First-principles data

| Compound | Symmetry | System | Theory | Remark | Result | expt. |
|---|---|---|---|---|---|---|
| Pb3SnSTe3 | R3m | +2% uniaxial strain along [0001] | LDA | - | strain energy per atom 1.132 meV/atom; uniaxial stress (+ tensile, − compressive) 0.664 GPa | - |
| cubic ZnZrRuRh | F-43m, no. 216 | - | PET-OMat-S (machine-learned potential) | - | atomic volume 16 Å³ per atom | - |
| triclinic C2FNO | P-1, no. 2 | - | HSE06+D3 | without LO-TO splitting | highest phonon wavenumber at q = 0 (without LO–TO splitting) 2410 cm^-1 | - |
| orthorhombic ordered Ta0.5Nb1.5Ni | Amm2, no. 38 | - | GGA-PBEsol | - | atomic volume 15 Å³ per atom | - |
| tetragonal ordered Sc0.75Al0.25N | I4/mmm, no. 139 | at 2.5 GPa | r²SCAN | - | dilatation ΔV/V -1.100 % | - |
| ZnGa2O4 | Cmcm | - | MACE-MPA-0 (machine-learned potential) | without LO-TO splitting | highest phonon wavenumber at q = 0 (without LO–TO splitting) 623 cm^-1 | ZnGa2O4 (Fd-3m): highest zone-centre phonon = 714 cm⁻¹ (Raman) |
| tetragonal Ta2Pd | I4/mcm, no. 140 | - | GGA-PBEsol | - | atomic volume 17 Å³ per atom | - |
| rhombohedral Ti4NbMo3C4 | R3m, no. 160 | - | vdW-DF-cx | - | D(E) averaged from about 0.4 eV below to about 0.4 eV above EF 0.815 states/eV per atom | - |
| monoclinic Gd2Si2O7 | C2/m, no. 12 | +0.75% biaxial strain in the (100) plane | HSE | - | net spin moment 1.3 μB per atom | - |
| HfZrSi | P4/nmm | - | HISS | without LO-TO splitting | highest phonon wavenumber at q = 0 (without LO–TO splitting) 347 cm^-1 | - |
| rhombohedral Na2SrGeI6 | R3, no. 146 | - | r²SCAN | - | mass per unit volume 4.057 g/cm3; mean NN distance 3.084 Å; unit-cell parameter a 7.952 Å; lattice parameter c 21.70 Å; mean Ge-site bond distance (CN = 6) 3.038 Å | - |
| tetragonal Co2PdAl3 | P4/mmm, no. 123 | - | HSE | - | elastic constant C33 273.2 GPa; elastic constant C44 119.8 GPa; Hill-averaged Poisson ratio 0.249; longitudinal wave speed cL in a polycrystal 6.989 km s⁻¹; isotropic aggregate VS 4.042 km s⁻¹; Debye temperature (elastic) 580.8 K | - |
| monoclinic VF5 | Cc, no. 9 | at 0.5 GPa | r²SCAN+D3(BJ) | - | wavenumber of the lowest-lying optical phonon at the Brillouin zone centre (negative if imaginary) 21.80 cm^-1 | - |
| LaAlSn2 | P-3m1 | - | r²SCAN | - | formation energy from the elements -0.4 eV per atom | - |
| HfZrS3Te | Cm | -1.5% biaxial strain in the (100) plane | r²SCAN+D3(BJ) | without LO-TO splitting | highest phonon wavenumber at q = 0 (without LO–TO splitting) 320 cm^-1 | - |
| rhombohedral Ta2TiWC3 | R3m, no. 160 | - | HISS+SOC | - | theoretical band gap 0.0 eV | - |
| cubic Y2CuIn | Fm-3m, no. 225 | - | GGA-PBEsol | - | wavenumber of the lowest-lying optical phonon at the Brillouin zone centre (negative if imaginary) 41.74 cm^-1 | - |
| tetragonal NaHgSbSe4 | I-4, no. 82 | on the lattice of NaHgSbS4 | r²SCAN | without LO-TO splitting | highest phonon wavenumber at q = 0 (without LO–TO splitting) 261 cm^-1 | - |
| monoclinic In3GaAs3Sb | Pm, no. 6 | - | PET-MAD-S 1.6 (machine-learned potential) | - | formation energy from the elements -0.3 eV per atom | - |
| orthorhombic Ti3ZnAl2 | Cmmm, no. 65 | - | r²SCAN+SOC | - | formation energy from the elements -0.4 eV per atom | - |
| tetragonal Hf4PdAl | I422, no. 97 | - | AM05 | - | theoretical band gap 0.0 eV | - |
| orthorhombic ScHf4Ti | Amm2, no. 38 | -2.4% biaxial strain in the (100) plane | PET-OMat-S (machine-learned potential) | - | strain energy per atom 17.01 meV/atom; mean in-plane stress σ∥ (positive = tensile) -5.364 GPa | - |
| monoclinic TlSeO3F | P2_1/m, no. 11 | - | HSE | - | mh* (harmonic average over directions) 1.489 mₑ; Γ-point frequency of the computational cell's topmost phonon branch 860.7 cm^-1 | - |
| tetragonal Ca2IrAgC | P4/mmm, no. 123 | - | r²SCAN | - | atomic volume 20 Å³ per atom | - |